Measurements on La2Si2O7 (type G (pseudo-orthorhombic, P21/n), P21/c) find a density of 4.61 g/cm³ (powder, 293 K, pycnometer). With r2SCAN, we obtain for lanthanum disilicate (Fd-3m, No. 227) a crystal density of 5.940 g cm⁻³, a mean nearest-neighbour (NN) spacing of 1.958 angstrom, an a of 9.991 angstrom and an average distance from the La site to its 2 nearest neighbors of 2.163 angstrom.
With r2SCAN+D3(BJ), we obtain for C7H7IN2O (P-1) (at 2 GPa) a cell volume per atom of 10.0 A^3/atom.
With MS0, we obtain for BiSc4S3 (I4/mmm, No. 139) (under uniaxial strain of +2% in the [110] direction, other dimensions fixed) a calculated energy gap of 0.00 eV.
Calculations on La2Fe2CoPtB4 (C222) (+0.75% uniaxial strain along [001]) with r2SCAN yield an a of 5.247 angstrom, a cell length b of 10.19 angstrom, a cell parameter along the c axis of 5.294 angstrom, a crystal density of 8.058 g cm⁻³, a mean nearest-neighbour (NN) spacing of 2.205 angstrom and a shortest center-to-vertex distance in the B coordination polyhedron of 1.939 angstrom.
Calculations on CaTl2Bi2 (P63/mmc) with HSE06 yield a formation energy per atom of -0.24 eV/atom.
With r2SCAN, we obtain for NbZrCN (Pmma, No. 51) (biaxially strained by -0.5% in the (001) plane) a maximum distance from C to its first-shell neighbors of 2.311 angstrom and a strain component in the direction normal to (001) of 0.280 %.
With WC, we obtain for Hf2InCuO6 (R3, No. 146) a calculated minimum direct band gap of 1.187 eV.
Experiment gives Ti4O5 (I4/m) a = 6.594 Å (ordered tetragonal superstructure, long annealed at 700 and 400 C). With r2SCAN, we obtain for Ti4O5 (I4/m) an a of 6.596 angstrom, a cell parameter along the c axis of 4.143 angstrom, a crystal density of 5.001 g cm⁻³, a mean nearest-neighbour (NN) spacing of 2.034 angstrom, a shortest center-to-vertex distance in the O coordination polyhedron of 2.002 angstrom and a maximum distance from O to its first-shell neighbors of 2.132 angstrom.
Calculations on C6H16ClN (P31c, No. 159) (under 1 GPa pressure) with r2SCAN+D3(BJ) yield a min. optical phonon freq. at Γ (imag. as negative) of 43.11 cm⁻¹.
Calculations on Hf2VSSe5 (Cm, No. 8) with r2SCAN yield a DOS within ~0.2 eV of E_F of 0.387 states/eV per atom, an electron spin polarization in an energy window around E_F of 67.31 % and a maximum local spin moment of 1.457 μB.
With PET-OMat-S+D3(BJ) (machine-learned potential), we obtain for C2H12F6N6Ti (C2/m) (at 4 GPa) (remark: without LO-TO splitting) a highest optical phonon frequency at Γ of 3500 cm⁻¹.
With BLYP, we obtain for Zn4Cd4Se7Te (P3m1, No. 156) a cell volume per atom of 28.4 A^3/atom.
With PBEsol, we obtain for Al4Ni2AgIr (I4mm, No. 107) a cell volume per atom of 13.3 A^3/atom.
With rev-vdW-DF2, we obtain for TiSe2 (R-3m) (+0.8% biaxial strain in the (0001) plane) (remark: doubtful: the average over energy may be far from the value at the Fermi level itself, and can even change the other way) a DOS within ~0.2 eV of E_F of 0.301 states/eV per atom.
Calculations on B11 TiAu (P4/nmm) (-1.6% uniaxial strain along [001]) with LDA yield a calculated energy gap of 0.00 eV.
Calculations on Ru5Co4 (I4/mmm, No. 139) (uniaxially strained by -1% along [110]) with PBEsol yield a DOS within ~0.2 eV of E_F of 1.210 states/eV per atom, an E_strain of 1.397 meV/atom and an axial stress under uniaxial loading (tensile positive) of -3.659 GPa.
With r2SCAN+D3(BJ), we obtain for NaC9H7O7 (P-1, No. 2) (remark: without LO-TO splitting) a highest optical phonon frequency at Γ of 3586 cm⁻¹.
With r2SCAN, we obtain for BiNiNb2 (P21/m, No. 11) (+1% (010) biaxial strain, out-of-plane dimension fixed) a calculated energy gap of 0.00 eV.
Calculations on SnHfSe4 (P-3m1, No. 164) (biaxially strained by +2% in the (0001) plane) with PBE0 yield a calculated minimum direct band gap of 2.522 eV.
With r2SCAN, we obtain for wurtzite-derived Mg2PN3 a hole effective mass m_h* harmonically averaged over directions of 1.161 mₑ.
Calculations on BaSrRhPb (R3m) with PET-OMat-S (machine-learned potential) yield a formation energy per atom of -0.29 eV/atom.
Calculations on SbScO3 (R3m, No. 160) with PBEsol yield a conduction-band effective mass of 0.59 mₑ.
Calculations on InSbS3Se (P1, No. 1) with HSE06 yield a bulk modulus K of 13 GPa.
With PBEsol, we obtain for BeCdPb2S4 (P3m1, No. 156) (remark: without LO-TO splitting) a highest optical phonon frequency at Γ of 517 cm⁻¹.
With PBEsol, we obtain for Ga5IrFe4 (P4/mmm, No. 123) an a of 2.898 angstrom, a cell parameter along the c axis of 14.35 angstrom, a crystal density of 10.53 g cm⁻³ and a mean nearest-neighbour (NN) spacing of 2.488 angstrom.
Calculations on Ga2AlZnBa (Imm2, No. 44) with HSE06 yield a formation energy per atom of -0.39 eV/atom.
With evGW0@PBEsol, we obtain for Al8N2AsP3Sb2 (C2, No. 5) a calculated energy gap of 1.45 eV.
With HSE06, we obtain for thallium(I) nitrite (P3121, No. 152) (biaxially strained by -2.4% in the (0001) plane) a cell volume per atom of 17.1 A^3/atom.
Calculations on Y2CBrCl (Cm, No. 8) (chemically ordered, Cm) with GLLB-SC (remark: doubtful) yield a conduction-band effective mass of 0.62 mₑ.
With PET-OMat-S (machine-learned potential), we obtain for monoclinic indium germanate (+1.5% [001]/[010] shear strain) an E_strain of 0.587 meV/atom and a shear component of the stress tensor of 0.932 GPa.
Calculations on Al8Hf (I4/mmm, No. 139) with PET-OMat-S (machine-learned potential) yield a min. optical phonon freq. at Γ (imag. as negative) of 100.2 cm⁻¹.
When C3H8ClNO4 (P21/c) at ambient pressure is measured, the volume is 9.71 Å³/atom (293 K, diffraction). With r2SCAN+D3(BJ)-ATM, we obtain for C3H8ClNO4 (P21/c, No. 14) (under 3 GPa pressure) a cell volume per atom of 8.0 A^3/atom.